Simulation summary

At the PBEsol level, orthorhombic CdSiAs2 (space group Amm2, no. 38) shows a density of 4.931 g/cm³, a mean distance to the nearest neighbour of 2.426 Å, a lattice constant a of 8.202 Å, a lattice constant b of 8.138 Å and a lattice constant c of 11.72 Å. When CdSiAs2 (chalcopyrite, I-42d) is measured, the density is 5.12 g/cm³ (X-ray density, X-ray diffraction).
At the r2SCAN level, CrCo3 (space group Pm-3m) shows a density of 9.332 g/cm³, a mean distance to the nearest neighbour of 2.433 Å, a lattice constant a of 3.440 Å and a mean distance from the Co site to its 12 nearest neighbours of 2.433 Å.
According to r2SCAN, tetragonal SrLaO2Br (space group I4mm, no. 107) has a density of 4.942 g/cm³, a mean distance to the nearest neighbour of 2.589 Å, a lattice constant a of 4.154 Å, a lattice constant c of 13.18 Å and a mean distance from the Sr site to its 4 nearest neighbours of 2.419 Å.
According to PBEsol, rhombohedral PtNiSr3O6 (space group R-3c, no. 167) has a density of 6.997 g/cm³, a mean distance to the nearest neighbour of 2.143 Å, a lattice constant a of 9.478 Å, a lattice constant c of 11.21 Å and a mean distance from the Ni site to its 4 nearest neighbours of 2.166 Å. Experimentally, PtNiSr3O6 (R-3c) has a = 9.583, c = 11.155 Å (K4CdCl6-derived rhombohedral, ceramic, hexagonal setting, x-ray diffraction).
According to r2SCAN, Zr2GeP3 (space group P-4m2) has a density of 5.538 g/cm³, a mean distance to the nearest neighbour of 2.642 Å, a lattice constant a of 3.587 Å, a lattice constant c of 8.110 Å and a mean distance from the P site to its first shell of neighbours of 2.839 Å.
According to r2SCAN, monoclinic TaLi2Na2O4 (space group C2/m, no. 12) has a density of 4.806 g/cm³, a mean distance to the nearest neighbour of 2.072 Å, a lattice constant a of 11.14 Å, a lattice constant b of 3.053 Å, a lattice constant c of 7.761 Å and a β of the conventional cell of 127.1 °.
According to PBEsol, SmNiRuGe2 (space group I-4m2) has a density of 8.888 g/cm³, a mean distance to the nearest neighbour of 2.542 Å, a lattice constant a of 4.019 Å, a lattice constant c of 10.53 Å and a mean distance from the Sm site to its 16 nearest neighbours of 3.226 Å.
According to r²SCAN+rVV10, trigonal W2NbSe2Te4 (space group P3m1, no. 156) has a density of 8.267 g/cm³, a mean distance to the nearest neighbour of 2.683 Å, a lattice constant a of 3.511 Å, a lattice constant c of 21.25 Å and a mean distance from the W site to its 6 nearest neighbours of 2.719 Å.